Calculated properties

BeMg2Zn2Te5 [R3m]; DSH; calculated smallest direct gap 3.166 eV
PbSnTe2 [R3m], -2.4% uniaxial strain along [1-100]; HSE; calculated smallest direct gap 1.330 eV; energy relative to the unstrained cell 2.354 meV/atom; uniaxial stress, positive in tension -0.888 GPa
CaSn2S3 [I4/mmm]; HSE; calculated smallest direct gap 0.605 eV
delafossite silver aluminum oxide [R-3m], under +1.5% shear between [0001] and [11-20]; r²SCAN; calculated smallest direct gap 3.374 eV
Ca3ZnN2O [P4/mmm]; vdW-DF3-opt1; calculated smallest direct gap 1.270 eV
LaAgCdSb2 [P3m1]; r²SCAN; calculated smallest direct gap 0.837 eV
InSi3C3N [Pm]; r²SCAN; calculated smallest direct gap 3.051 eV
aluminum monotelluride [R3m]; DD-r2SCANH; calculated smallest direct gap 2.791 eV
indium monotelluride [R-3m]; MN12-SX; calculated smallest direct gap 0.546 eV [observed: InTe (I4/mcm): band gap = 0.22 eV (polycrystal, optical absorption)]
Al6Si5 [R-3c], in the Al6Ge5 lattice; r2SCAN+rVV10; calculated smallest direct gap 0.954 eV
greenockite (cadmium sulphide), -2% strain applied along the [0001] axis; LC-ωPBE; calculated smallest direct gap 7.086 eV [observed: unstrained CdS (P63mc): band gap = 2.42 eV]
m-hafnia, under +3% shear between [100] and [010]; HISS+SOC; calculated smallest direct gap 6.595 eV [observed: unstrained HfO2 (monoclinic, P21/c): smallest direct gap = 5.61 eV (powder, 300 K, diffuse reflectance)]
Mg6SnS8 [Fm-3m]; PBEsol+D3; calculated smallest direct gap 1.439 eV
barium peroxide [Cmcm], -3.6% [010] uniaxial strain, lateral dimensions fixed; B3LYP; calculated smallest direct gap 4.757 eV
Mg2Si [Fm-3m], +1.2% uniaxial strain along [001]; r2SCANh; calculated smallest direct gap 2.857 eV; energy relative to the unstrained cell 1.134 meV/atom; uniaxial stress, positive in tension 1.470 GPa [observed: unstrained Mg2Si (antifluorite, Fm-3m): smallest direct gap = 2.27 eV (E0 transition at k = 0, tentative assignment, electroreflectance)]
ordered K2NaP0.5As0.5 [P-6m2]; r²SCAN; calculated smallest direct gap 0.704 eV
Cs2BiOF5 [I4mm]; HSE; calculated smallest direct gap 3.651 eV
ZnAlPS [R3m]; r²SCAN; calculated smallest direct gap 2.605 eV
PbMg3Se2Te2 [Amm2]; DD-RSH-CAM; calculated smallest direct gap 3.154 eV
Cu2HgGeSSe3 [Cm], under an applied pressure of 2 GPa; r2SCAN0; calculated smallest direct gap 1.653 eV
ordered Sr0.75Ba0.25O [Pm-3m]; r²SCAN; calculated smallest direct gap 2.932 eV
MgHgS2 [P-4m2], -3% uniaxial strain along [100], other dimensions held; r²SCAN; calculated smallest direct gap 1.511 eV
ordered SnS0.5Se1.5 [P-1]; HSEsol; calculated smallest direct gap 1.112 eV
CsKNaSb [P-3m1], -3% uniaxial strain along [11-20]; HSE; calculated smallest direct gap 0.927 eV; energy relative to the unstrained cell 2.972 meV/atom; uniaxial stress, positive in tension -0.764 GPa